{"compound": "monoclinic strontium aluminum tantalate (Sr2AlTaO6)", "space_group": "C2/m", "system": "-1.5% axial strain in the [010] direction", "method": "PET-OMat-S (machine-learned potential)", "remark": "doubtful", "elastic strain energy [meV atom⁻¹]": 2.369, "longitudinal stress in uniaxial tension (+) or compression (−) [GPa]": -4.138}
{"compound": "MgZnO2", "space_group": "P-4m2", "system": "+2.4% biaxial strain in the (100) plane", "method": "rigid-ion Morse (force field)", "mean atomic volume [Å³/atom]": 12.2}
{"compound": "monoclinic Ag2GaAlO4", "space_group": "C2/m", "system": "under an applied pressure of 5 GPa", "method": "PBEsol", "longest O–neighbour distance in the first coordination sphere [Å]": 1.983, "ΔV/V [%]": -3.085}
{"compound": "trigonal AlBN2", "space_group": "P3m1", "method": "PBE", "electron effective mass m* [m₀]": 0.50}
{"compound": "Ge2SSe", "space_group": "P21/m", "system": "+0.75% uniaxial strain along [010]", "method": "rev-vdW-DF2", "length of lattice vector a [Å]": 4.324, "cell length b [Å]": 3.817, "cell length c [Å]": 10.76, "density [g/cc]": 4.795, "average nearest-neighbor distance [Å]": 2.497, "shortest Se–X distance (X in the first shell) [Å]": 2.593}
{"compound": "monoclinic CdHgZn2S4", "space_group": "Cm", "system": "-3% isotropic strain within the (100) plane", "method": "PBE", "electron effective mass m* [m₀]": 0.12}
{"compound": "InGaAs2", "space_group": "R-3m", "system": "on the lattice of InGaSb2", "method": "PBE", "remark": "doubtful", "Fermi-surface average of v_F [10⁵ m/s]": 6.148}
{"compound": "monoclinic TaNb2C3", "space_group": "Cm", "method": "r²SCAN", "C-site bond length averaged over the 6 nearest neighbours [Å]": 2.272}
{"compound": "rock-salt TiN", "space_group": "Fm-3m", "system": "+0.75% uniaxial strain along [110]", "method": "PBE", "theoretical bandgap energy [eV]": 0.00, "experimental value": "unstrained TiN (rock-salt (B1), Fm-3m): band gap = 0 eV (a metal, no gap)"}
{"compound": "orthorhombic perovskite barium titanate", "system": "-1% isotropic strain within the (001) plane", "method": "PET-OMAD-S (machine-learned potential)", "mean atomic volume [Å³/atom]": 12.6, "experimental value": "unstrained BaTiO3 (Amm2): volume = 12.87 Å³/atom (diffraction)"}
{"compound": "tetragonal TiGaAl", "space_group": "I4_1md", "method": "PET-OMAD-S (machine-learned potential)", "bulk modulus B [GPa]": 101}
{"compound": "Fe2Pt3", "space_group": "R-3m", "system": "spins alternating (11-20) planes", "method": "LDA", "remark": "doubtful", "electronic density of states near the Fermi level (within about 0.4 eV) [states/eV per atom]": 1.236, "largest local spin magnetic moment μ_spin [Bohr magnetons]": 2.066, "ΔE relative to the FM-initialized calculation [meV per Fe atom]": -129.1}
{"compound": "orthorhombic PZT 50/50 (Pb2ZrTiO6)", "space_group": "Pmm2", "method": "PBE", "enthalpy of formation [eV/atom]": -2.40}
{"compound": "ScAlIn2O6", "space_group": "R3", "system": "-3% uniaxial strain along [0001]", "method": "PBE", "mean atomic volume [Å³/atom]": 11.5}
{"compound": "monoclinic Zr4Si5P3", "space_group": "Pm", "method": "PET-OMat-S (machine-learned potential)", "mean atomic volume [Å³/atom]": 17.0}
{"compound": "rhombohedral zinc silicon nitride (ZnSiN2)", "space_group": "R3m", "method": "PET-OMat-S (machine-learned potential)", "bulk modulus B [GPa]": 161}
{"compound": "tetragonal Pb2SrF6", "space_group": "I4/mmm", "method": "SevenNet-0 (machine-learned potential)", "enthalpy of formation [eV/atom]": -2.73}
{"compound": "hexagonal WSSe", "space_group": "P-6m2", "method": "GFN1-xTB (tight binding)", "C33 [GPa]": 83.59, "C44 [GPa]": 15.27, "Poisson's ratio from the Hill-averaged bulk and shear moduli": 0.227}
{"compound": "hexagonal ordered CdSe0.5Te0.5", "space_group": "P-6m2", "method": "PBE", "electronic density of states near the Fermi level (within about 0.2 eV) [states/eV per atom]": 0.153, "Fermi-surface average of v_F [10⁵ m/s]": 3.736}
{"compound": "covellite copper(II) sulfide", "space_group": "P6_3/mmc", "system": "under an applied pressure of 2.5 GPa", "method": "PBEsol", "length of lattice vector a [Å]": 3.715, "cell length c [Å]": 16.03, "density [g/cc]": 4.972, "average nearest-neighbor distance [Å]": 2.160, "mean first-shell distance ⟨R⟩ for the S site [Å]": 2.206, "experimental value": "CuS (P63/mmc) at ambient pressure: density = 4.6 g/cm³ (288 to 298 K); CuS (covelline, P63/mmc) at ambient pressure: a = 3.81, c = 16.4 Å"}
{"compound": "hexagonal PbReO3", "space_group": "P6_3mc", "method": "MACE-MPA-0 (machine-learned potential)", "remark": "doubtful: it relaxed to a cell whose proportions differ from the given one's by over 8%", "modulus of rigidity (Hill average) [GPa]": 16.68, "polycrystalline Young's modulus (Hill) [GPa]": 45.21, "C11 [GPa]": 53.51, "C12 [GPa]": 30.12, "C13 [GPa]": 42.34, "C33 [GPa]": 222.0}
{"compound": "rhombohedral GaAlNP", "space_group": "R3m", "system": "under an applied pressure of 10 GPa", "method": "PBEsol", "remark": "without LO-TO splitting", "top zone-centre optical mode [cm-1]": 579}
{"compound": "monoclinic RuCoNi2Si8", "space_group": "Cm", "method": "PBE", "mean atomic volume [Å³/atom]": 13.6}
{"compound": "triclinic SnSiGe2O8", "space_group": "P-1", "system": "+1% isotropic strain within the (001) plane", "method": "PBEsol", "theoretical E_g^dir [eV]": 1.127}